DFT results

| compound | symmetry | case | method | remark | result | experiment |
|---|---|---|---|---|---|---|
| AuGa | Pnma | (100) facet, 9.1-Å-thick slab | PBEsol | - | calculated energy gap 0.00 eV | bulk AuGa (Pnma): band gap = 0 eV (a metal, no gap) |
| TaOBr2I | C2/m | - | rev-vdW-DF2 | - | heat of formation -1.64 eV per atom | - |
| Fe7GaN2 | Fm-3m | O on the N site (O_N), 1/8 substitution | HSE06 | - | total spin moment per cell 74.03 μB; maximum local spin moment 3.195 μB | - |
| BiGaTeO6 | P312 | - | HSE06 | - | calculated energy gap 3.67 eV | band gap = 3.49 eV (298 K, UV-vis diffuse reflectance) |
| Pb2Cd2SnSe5 | R-3m | - | r2SCAN | - | calculated Eg^dir 0.790 eV | - |
| GaAl4AsSb4 | R3m | (11-20) surface, 4.3 Å film | HISS | - | electron affinity χ 3.55 eV | - |
| bcc niobium | - | - | r2SCAN | - | a-axis length 3.300 Å; density ρ 8.589 g/cm^3; average distance from each atom to its closest neighbor 2.858 Å; mean interatomic distance between niobium and its 8 nearest neighbouring atoms 2.858 Å | a = 3.3 Å (293 K, X-ray diffraction), density = 8.57 g/cm³ (bc cubic, 293 K) |
| Mn2GeBr6 | C2/m | Cu substituting for Mn, 1 in 8 | revM06 | doubtful: the run may have ended in a false, metastable or unconverged electronic or spin state | calculated largest energy gap near the Fermi level 3.021 eV; calculated ε(lowest unoccupied) − ε(highest occupied) 3.021 eV; total spin moment per cell 34 μB | - |
| TiTaNbIr | F-43m | (110) facet, 11.2-Å-thick slab | r2SCAN+SOC | - | calculated energy gap 0.00 eV | - |
| Zr3PdZn2 | P4/mmm | neutral Zn vacancy (V_Zn), 24-atom simulation cell, with respect to the elemental phases | r2SCAN | - | E_f 1.66 eV | - |
| In5Al3As8 | Pm | - | HSE06 | - | calculated largest energy gap near the Fermi level 1.149 eV; calculated ε(lowest unoccupied) − ε(highest occupied) 1.149 eV | - |
| CaAs2 | Pnma | Ge on the As site (Ge_As) (7-fold site), 1/16 substitution | r2SCAN | - | substitutional energy 0.70 eV | - |
| In3GaSb4 | Cm | Se substituting for Sb (site 6 of 8), 1 in 24 | HSE06 | - | calculated ε(lowest unoccupied) − ε(highest occupied) 0.000 eV | - |
| La2NiPtO6 | C2/m | - | HSE06 | not the ground state | calculated largest energy gap near the Fermi level 3.414 eV; calculated ε(lowest unoccupied) − ε(highest occupied) 3.414 eV; maximum local spin moment 1.724 μB | - |
| Nb2Ru | I4/mmm | - | optB88-vdW | - | density of states within about 0.2 eV of the Fermi energy 0.959 states/eV per atom; mean Fermi speed 4.147 10⁵ m/s | - |
| L10 AuCu | P4/mmm | Mo on the Au site (Mo_Au), 1/16 substitution | PBEsol | - | density of states within about 0.4 eV of the Fermi energy 0.385 states/eV per atom | - |
| Sb2AsSe2 | C2/m | - | HSE06+D3 | - | calculated energy gap 0.32 eV | - |
| Hf2Ta3VC6 | C2/m | - | r2SCAN | - | density of states within about 0.4 eV of the Fermi energy 0.303 states/eV per atom | - |
| YCo2Si2 | I4/mmm | Fe on the Co site (Fe_Co), x_Fe = 25% | vdW-DF3-opt2 | - | density of states within about 0.4 eV of the Fermi energy 0.567 states/eV per atom | - |
| WMo8 | I4/mmm | - | EAM (force field) | without LO-TO splitting | highest phonon wavenumber at q = 0 (without LO–TO splitting) 256 1/cm | - |
| In3Ga5As7Sb | P1 | Si on the In site (Si_In) (next to 4 As), 1/6 substitution | rev-vdW-DF2 | - | calculated ε(lowest unoccupied) − ε(highest occupied) 0.000 eV | - |
| TaCo4Ga3 | I4/mmm | - | r2SCAN | - | density of states within about 0.2 eV of the Fermi energy 0.288 states/eV per atom; spin polarization near the Fermi level 12.71 %; maximum local spin moment 0.826 μB | - |
| MgIn2Bi | P4/mmm | Ge substituting for In, 1 in 16 | HSE06 | doubtful | substitutional energy 0.49 eV | - |
| NiAu | P4/nmm | (001) facet, 6.9-Å-thick slab | r2SCAN+rVV10 | - | total magnetic moment per atom 0.40 μ_B/atom | - |
| Ge4Si7C | R3 | neutral Si vacancy (site 3 of 5), 24-atom cell | HSE06 | doubtful: the moment doesn't fit the electron count, so bands are partly filled on this k-mesh | calculated ε(lowest unoccupied) − ε(highest occupied) 0.000 eV; total spin moment per cell 1.25 μB; maximum local spin moment 0.188 μB | - |
| HfZrTa4Mo2C6 | Pm | - | PBEsol | - | density of states within about 0.4 eV of the Fermi energy 0.324 states/eV per atom; mixing energy relative to HfTa2MoC3 and ZrTa2MoC3 in the R3m structure 0.457 meV per atom | - |
| BiInS3 | Pnma | (001) facet, 13.0-Å-thick slab | HISS | - | electron affinity χ 3.97 eV | - |
| NbW3S6Se2 | P3m1 | neutral W vacancy (V_W) (site 3 of 3), 48-atom supercell | r2SCAN+D3(BJ) | - | density of states within about 0.4 eV of the Fermi energy 0.350 states/eV per atom | - |
| AgIn2AsTe2 | I-4m2 | - | BEEF-vdW | - | average volume per atom 34.1 Å^3/atom | - |
| Sr5N2S2 | C2/m | (110) surface, 13.4 Å film | HISS | doubtful: it includes the strain energy of another functional's geometry | surface energy γ 0.68 J m⁻² | - |
| La4HfAs5 | I4 | (100) facet, 9.4-Å-thick slab | HISS | - | calculated energy gap 0.00 eV | - |
| Cd2Hg2ZnS5 | Cm | neutral Cd vacancy (site 1 of 2), 50-atom cell, from the pure elements | r2SCAN+SOC | doubtful: it includes the strain energy of another functional's geometry | E_f 3.99 eV | - |